Calculated properties

When lanthanum hexaboride (#221) is calculated with WC, the density of states within about 0.2 eV of the Fermi level is 0.130 states/eV per atom.
When GaBAsSb (#160) is calculated with revTPSS (remark: doubtful), the density of states within about 0.2 eV of the Fermi level is 0.346 states/eV per atom.
We ran GGA-PBEsol on a sheet of TaMoSe4 (+1.2% biaxial strain in its plane) and found that its density of states within about 0.2 eV of the Fermi level is 0.559 states/eV per atom, its energy relative to the unstrained cell is 3.065 meV/atom and its mean in-plane stress, positive in tension is 1.447 N/m.
When Ti₃NiSi₄ (#6) (+0.5% strain applied along the [010] axis) is calculated with GGA-PBEsol, the density of states within about 0.2 eV of the Fermi level is 0.475 states/eV per atom.
We ran GGA-PBEsol on Pd (Fm-3m) (-3% biaxial strain in the (110) plane, other dimensions held) and found that its density of states within about 0.2 eV of the Fermi level is 1.953 states/eV per atom, its mean Fermi velocity is 3.250 10⁵ m/s, its energy relative to the unstrained cell is 40.20 meV/atom and its mean in-plane stress, positive in tension is -16.34 GPa.
We ran PW91 on tantalum digermanide (#139) and found that its density of states within about 0.2 eV of the Fermi level is 0.287 states/eV per atom and its mean Fermi velocity is 7.695 10⁵ m/s.
When fluorite-type PtSn₂ is calculated with LDA, the density of states within about 0.2 eV of the Fermi level is 0.341 states/eV per atom, the mean Fermi velocity is 9.109 10⁵ m/s, the shear modulus (Hill average) is 27.63 GPa, the Young's modulus (Hill average) is 76.94 GPa, the elastic constant C11 is 166.6 GPa and the elastic constant C12 is 95.42 GPa.
When rhodium dioxide (#225) is calculated with GGA-PBEsol, the density of states within about 0.2 eV of the Fermi level is 0.463 states/eV per atom, the mean Fermi velocity is 4.573 10⁵ m/s and the energy relative to the rutile structure is 283.0 meV/atom.
When Sn (Fm-3m) (-2.4% uniaxial strain along [111]) is calculated with RPBE+SOC, the density of states within about 0.2 eV of the Fermi level is 0.525 states/eV per atom and the mean Fermi velocity is 14.87 10⁵ m/s.
When MoSiC₂ (#186) (ε = +2% along [0001], all other strain components zero) is calculated with GGA-PBEsol, the density of states within about 0.2 eV of the Fermi level is 0.451 states/eV per atom, the energy relative to the unstrained cell is 5.664 meV/atom and the uniaxial stress, positive in tension is 8.557 GPa.
We ran GGA-PBE on Co2Ni2GeSi3 (Pm) (+2% uniaxial strain along [001], other dimensions held) and found that its density of states within about 0.2 eV of the Fermi level is 0.355 states/eV per atom.
When a two-dimensional (2D) nanosheet of TiSeTe is calculated with GGA-PBEsol, the density of states within about 0.2 eV of the Fermi level is 0.447 states/eV per atom.
We ran GGA-PBE on Heusler Rh₂CuSn ((001) plane strained biaxially by +2.4%) and found that its density of states within about 0.2 eV of the Fermi level is 0.389 states/eV per atom, its mean Fermi velocity is 5.218 10⁵ m/s, its energy relative to the unstrained cell is 9.012 meV/atom and its mean in-plane stress, positive in tension is 4.260 GPa.
We ran vdW-DF on TiSnS2Se2 (C2/m) (+3% uniaxial strain along [010]) and found that its density of states within about 0.2 eV of the Fermi level is 0.299 states/eV per atom, its energy relative to the unstrained cell is 5.122 meV/atom and its uniaxial stress, positive in tension is 2.202 GPa.
When CoNiAl (#156) ((101̄0) plane strained biaxially by -0.75%) is calculated with GGA-PBEsol, the density of states within about 0.2 eV of the Fermi level is 1.076 states/eV per atom, the mean Fermi velocity is 2.121 10⁵ m/s, the spin polarisation near the Fermi level is -35.07 %, the largest spin moment on one atom is 0.998 μB, the energy relative to the unstrained cell is 1.313 meV/atom and the mean in-plane stress, positive in tension is -2.142 GPa.
We ran GGA-PBEsol on L10 NiFe (#123) and found that its density of states within about 0.2 eV of the Fermi level is 0.627 states/eV per atom, its mean Fermi velocity is 4.502 10⁵ m/s, its spin polarisation near the Fermi level is -33.62 % and its largest spin moment on one atom is 2.564 μB. As measured, NiFe (alloy, Fm-3m) has an ordered moment of 2.6 μB (for Fe, neutron diffuse scattering).
We ran LDA on TaW3Mo2 (Cm) (-3% uniaxial strain along [010], other dimensions held) and found that its density of states within about 0.2 eV of the Fermi level is 0.417 states/eV per atom, its energy relative to the unstrained cell is 22.65 meV/atom and its uniaxial stress, positive in tension is -16.04 GPa.
We ran PBE+D4 on In₃Ga₂NSb₄ (#160) and found that its density of states within about 0.2 eV of the Fermi level is 0.142 states/eV per atom.
When SrIn₂ (#194) is calculated with PW91, the density of states within about 0.2 eV of the Fermi level is 0.171 states/eV per atom.
We ran LAK on TiAl3 (Cmmm) and found that its density of states within about 0.2 eV of the Fermi level is 0.486 states/eV per atom and its mean Fermi velocity is 5.089 10⁵ m/s.
When SrCaRu₂O₆ (#44) (-1.5% strain applied along the [100] axis) is calculated with r²SCAN, the density of states within about 0.2 eV of the Fermi level is 0.283 states/eV per atom, the spin polarisation near the Fermi level is -99.84 %, the largest spin moment on one atom is 1.436 μB, the energy relative to the unstrained cell is 1.865 meV/atom and the uniaxial stress, positive in tension is -3.133 GPa.
When Ni₃Zn₃Ge₂ (#25) is calculated with r²SCAN, the density of states within about 0.2 eV of the Fermi level is 0.373 states/eV per atom.
When SrCo2As2 (I4/mmm) is calculated with GGA-PBE, the density of states within about 0.2 eV of the Fermi level is 0.685 states/eV per atom, the spin polarisation near the Fermi level is 29.22 % and the largest spin moment on one atom is 0.452 μB.
We ran vdW-DF2 on Li₂ScTa (#25) (+0.75% strain applied along the [100] axis) (remark: doubtful: the average over energy may be far from the value at the Fermi level itself, and can even change the other way) and found that its density of states within about 0.2 eV of the Fermi level is 0.916 states/eV per atom.